Computed values

crystal & symmetry & system & functional & remark & result & observed \\
\hline
Ir3 Ru1 Se8 & R$\bar{3}$ & - & SevenNet-0 (machine-learned potential) & - & elastic stiffness c44 27.01 GPa; isotropic Poisson ratio (VRH) 0.403; aggregate compressional wave velocity V$_{P}$ 4.117 km/s; transverse wave speed c$_{T}$ in a polycrystalline solid 1.660 km/s; Debye temperature from elastic constants 210.6 K & - \\
Au4 Rh1 Sc5 & P4/mmm & - & HSE06 & - & calculated energy band gap 0.00 eV & - \\
hexagonal diamond Si & P6$_{3}$/mmc & +0.75% shear strain between [0001] and [1-100] & HISS & - & calculated direct gap E$_{g}$,dir 2.062 eV; directionally averaged hole effective mass (harmonic mean) 0.264 mₑ & unstrained Si (Fd-3m): hole mass 0.5 m_e (density-of-states); unstrained Si (phase not stated): smallest direct gap 3.4 eV (4.2 K, at Γ point) \\
Lu2 O7 Pt2 & Fd$\bar{3}$m & -3.6% biaxial strain in the (111) plane, other dimensions held & PBEsol & - & directionally averaged hole effective mass (harmonic mean) 1.294 mₑ; median energy of optical transitions 6.054 eV; E$_{strained}$ − E$_{unstrained}$ 53.20 meV per atom; direction-averaged in-plane stress σ$_{ip}$ (positive for tension) -21.47 GPa & - \\
Co4 Fe1 Pt8 & C2/m & at 8 GPa & HISS & - & calculated energy band gap 0.00 eV & - \\
CaB4O7 & Cmcm & - & r²SCAN & - & arithmetic mean of the Voigt and Reuss shear moduli 116.2 GPa; Hill Young's modulus E$_{H}$ 291.3 GPa; isotropic Poisson ratio (VRH) 0.254; aggregate compressional wave velocity V$_{P}$ 10.40 km/s; transverse wave speed c$_{T}$ in a polycrystalline solid 5.971 km/s & - \\
BiGaO2S & P4mm & - & PBEsol & - & static dielectric constant ε$_{0}$ 26.6 & - \\
Ag3AsO4 & P-43n & at 8 GPa & SG4 & - & calculated energy band gap 0.00 eV & Ag3AsO4 (P-43n) at ambient pressure: band gap 1.6 eV (powder) \\
Mo2 Pt1 Re1 Se8 & P2/m & - & r2SCAN+rVV10 & - & E$_{f}$ -0.30 eV/atom & - \\
Pb4 S1 Se3 & Cmmm & - & PBEsol & without LO-TO splitting & highest phonon wavenumber at q = 0 (without LO–TO splitting) 177 cm-1 & - \\
CuAg2VS3Se & Cm & - & PBEsol & doubtful & ε$_{∞}$ (isotropic average) 6.846; polarization-averaged long-wavelength refractive index 2.616 & - \\
Nb1 V5 & Cmmm & - & MACE-MPA-0 (machine-learned potential) & - & E$_{f}$ 0.03 eV/atom & - \\
Sb2 Se1 Te1 Ti2 & Imm2 & - & PET-OMat-S (machine-learned potential) & without LO-TO splitting & highest phonon wavenumber at q = 0 (without LO–TO splitting) 272 cm-1 & - \\
MgY2Te4 & R-3m & on the lattice of MgBi2Te4 & PET-MAD-S 1.6+D3(BJ) (machine-learned potential) & - & elastic stiffness c44 10.86 GPa; isotropic Poisson ratio (VRH) 0.248 & - \\
Ag2 Co1 Sc3 & P4/mmm & +0.75% biaxial strain in the (001) plane & PBEsol & - & lattice parameter a 3.207 Å; c-axis lattice parameter 10.40 Å; crystal density 6.359 g/cm3; mean nearest-neighbor separation 2.818 Å; shortest center-to-vertex distance in the Co coordination polyhedron 2.712 Å; maximum first-shell bond length around cobalt 2.712 Å & - \\
Ga2 Ge1 Ir4 Si1 Sr4 & I4mm & +2.4% uniaxial strain along [100], other dimensions held & PET-OMAD-S (machine-learned potential) & - & E$_{strained}$ − E$_{unstrained}$ 6.041 meV per atom; uniaxial stress (tension positive) 3.461 GPa & - \\
Cu1 Nb16 Pt1 & Cmmm & +2.4% biaxial strain in the (010) plane & r²SCAN & - & mean atomic volume 17.8 A^3/atom & - \\
TiTaNiCu2 & P4/nmm & -3.6% biaxial strain in the (110) plane & PET-OMat-S (machine-learned potential) & - & mean atomic volume 13.3 A^3/atom & - \\
Ag2 Sr1 Te2 & I4/mmm & - & r2SCAN-L & - & calculated energy band gap 0.93 eV & - \\
tetragonal TiRh & - & - & GW (G₀W₀@PBE) & - & calculated energy band gap 0.00 eV & TiRh (phase not stated): band gap 0 eV (a metal, no gap) \\
Pt5 Si1 Zn1 & P4/mmm & - & PET-OMat-S (machine-learned potential) & - & elastic stiffness c44 70.19 GPa; isotropic Poisson ratio (VRH) 0.350; aggregate compressional wave velocity V$_{P}$ 4.178 km/s; transverse wave speed c$_{T}$ in a polycrystalline solid 2.008 km/s; Debye temperature from elastic constants 269.5 K & - \\
Ge1 Li2 Te3 & Cm & Cm order & PBEsol & - & directionally averaged hole effective mass (harmonic mean) 0.732 mₑ; ΔE vs. Imm2 order 24.14 meV per atom & - \\
Cs$_{2}$NaScCl$_{6}$ double perovskite & - & +2% biaxial strain in the (001) plane & DD-r2SCANH & - & calculated direct gap E$_{g}$,dir 7.736 eV & - \\
O12 Re1 U3 & Im$\bar{3}$m & - & PET-OMat-S (machine-learned potential) & - & mean atomic volume 17.1 A^3/atom & - \\